Calculated properties

At the r2SCAN level, Pb5Se3Te2 [Immm] (at 4 GPa) shows a lowest optical phonon frequency at Γ (imaginary shown as negative) of 16.01 cm-1. According to rev-vdW-DF2, N [P63/mmc] (uniaxially strained by +1.5% along [11-20]) (remark: without LO-TO splitting) has a highest optical phonon frequency at Γ of 2366 cm-1. In experiments on unstrained N2 (Pa-3), the highest zone-centre phonon is 2328 cm⁻¹ (Raman). According to ωB97X, CuAlCOCl4 [P-1] (+1% uniaxial strain along [100]) (remark: doubtful: the cell may not be fully relaxed) has a computed band-gap energy of 10.82 eV. According to r2SCAN, In4Sn2TeS [I-4] has a calculated density of 5.267 g/cc, an average nearest-neighbor distance of 2.741 angstrom, a unit-cell edge length a of 6.429 angstrom, a unit-cell edge length c of 13.06 angstrom and an In-site bond length averaged over the 4 nearest neighbours of 2.802 angstrom. According to PBEsol, Cu2 I4 Zn1 [I-42m] (uniaxially strained by +1% along [100]) has a lowest optical phonon frequency at Γ (imaginary shown as negative) of 50.57 cm-1, a one-third of the trace of the high-frequency dielectric tensor of 5.810 and a directionally averaged long-wavelength refractive index of 2.410. At the r2SCAN level, Ca1 Pt1 Zn2 [P4/mmm] shows a formation energy of -0.37 eV/atom. At the SCAN level, Al2 Ca1 Te4 [I422] (remark: doubtful: it includes the strain energy of another functional's geometry) shows a formation energy of -0.86 eV/atom. According to PET-OMat-S (machine-learned potential), Cl6 Ge1 K2 Mg1 [R-3] has a lowest optical phonon frequency at Γ (imaginary shown as negative) of -27.77 cm-1. At the r2SCAN level, O1 Zr3 [R-3c] shows a unit-cell edge length a of 5.657 angstrom, a unit-cell edge length c of 15.58 angstrom, a calculated density of 6.684 g/cc, an average nearest-neighbor distance of 2.270 angstrom and a mean separation ⟨d⟩ between zirconium and its 2 closest neighbors of 2.270 angstrom. Measurements on O1 Zr3 (R-3c) find a = 5.63, c = 15.592 Å (diffraction). At the RPA@r2SCAN level, Nb3CN2 [P-62m] shows a formation energy of -0.92 eV/atom. At the PBEsol level, ordered Ga0.5Al0.5BSb2 [Amm2] (remark: without LO-TO splitting) shows a highest optical phonon frequency at Γ of 519 cm-1. At the r2SCAN level, Ag2ScF5 [Immm] shows a d_max from F to its first coordination shell of 2.011 angstrom.